{"formula": "HfAuGa", "sg": "F-43m", "case": "+1% biaxial strain in the (001) plane", "xc": "r2SCAN", "mass per unit volume [g/cm³]": 12.23, "average nearest-neighbor distance [Å]": 2.698, "minimum first-shell coordination distance d_min of Hf [Å]": 2.698, "first-shell Hf bond distance (max.) [Å]": 2.698, "out-of-plane strain ε⊥ for the (001) orientation [%]": -1.151}
{"formula": "Fe-Cu compound Fe4Cu5", "sg": "I4/mmm", "xc": "PBEsol", "mass per unit volume [g/cm³]": 8.806, "average nearest-neighbor distance [Å]": 2.445, "cell length a [Å]": 7.983, "cell length c [Å]": 3.202, "average Cu-site bond length (12 nearest neighbors) [Å]": 2.545}
{"formula": "MgCd2HgS2Se2", "sg": "Pm", "xc": "HSE06", "mass per unit volume [g/cm³]": 5.245, "average nearest-neighbor distance [Å]": 2.543, "cell length a [Å]": 5.949, "lattice parameter b [Å]": 4.227, "cell length c [Å]": 8.456, "β (conventional cell) [°]": 90.01}
{"formula": "Sc4RuIr3", "sg": "Im-3m", "xc": "r2SCAN", "mass per unit volume [g/cm³]": 10.76, "average nearest-neighbor distance [Å]": 2.780, "cell length a [Å]": 6.421, "avg. distance from Ir to its 8 NNs [Å]": 2.780, "avg. distance from Ru to its 8 NNs [Å]": 2.780}
{"formula": "Ti5CuAl4", "sg": "P4/mmm", "xc": "r2SCAN", "mass per unit volume [g/cm³]": 4.362, "average nearest-neighbor distance [Å]": 2.771, "cell length a [Å]": 2.809, "cell length c [Å]": 19.82, "avg. 1NN shell distance (Ti site) [Å]": 2.939}
{"formula": "lanthanum aluminum carbide (LaAl3C3)", "sg": "P63/mmc", "xc": "r2SCAN", "mass per unit volume [g/cm³]": 4.517, "average nearest-neighbor distance [Å]": 2.133, "cell length a [Å]": 3.481, "cell length c [Å]": 17.93, "average La-site bond length (6 nearest neighbors) [Å]": 2.703}
{"formula": "hafnium titanium nitride (HfTiN)", "sg": "Cmmm", "xc": "r2SCAN", "mass per unit volume [g/cm³]": 9.635, "average nearest-neighbor distance [Å]": 2.132, "avg. distance from Ti to its 3 NNs [Å]": 2.103, "avg. distance from Hf to its 3 NNs [Å]": 2.212}
{"formula": "Al3Tl2P3S3", "sg": "Pm", "xc": "HSE06", "mass per unit volume [g/cm³]": 4.312, "average nearest-neighbor distance [Å]": 2.332, "cell length a [Å]": 5.638, "lattice parameter b [Å]": 3.931, "cell length c [Å]": 11.80, "β (conventional cell) [°]": 90.54}
{"formula": "barium silver sulfide (BaAg2S2)", "sg": "P-3m1", "lab value": "a = 4.386, c = 7.194 Å (diffraction)", "xc": "PBEsol", "mass per unit volume [g/cm³]": 6.071, "average nearest-neighbor distance [Å]": 2.708, "cell length a [Å]": 4.301, "cell length c [Å]": 7.122, "average Ba-site bond length (6 nearest neighbors) [Å]": 3.091}
{"formula": "CdZn5STe3Se2", "sg": "Cm", "xc": "HSE06", "mass per unit volume [g/cm³]": 5.326, "average nearest-neighbor distance [Å]": 2.501, "cell length a [Å]": 15.68, "lattice parameter b [Å]": 4.191, "cell length c [Å]": 9.988, "β (conventional cell) [°]": 105.9}
{"formula": "Rb2MgCl4", "sg": "I4/mmm", "xc": "r2SCAN", "mass per unit volume [g/cm³]": 2.767, "average nearest-neighbor distance [Å]": 2.725, "cell length a [Å]": 4.994, "cell length c [Å]": 16.22, "⟨dNN⟩ for Cl [Å]": 2.504}
{"formula": "HgBe3Se3Te", "sg": "P3m1", "xc": "r2SCAN", "mass per unit volume [g/cm³]": 5.646, "average nearest-neighbor distance [Å]": 2.319, "cell length a [Å]": 3.556, "cell length c [Å]": 15.90, "average Be-site bond length (4 nearest neighbors) [Å]": 2.229}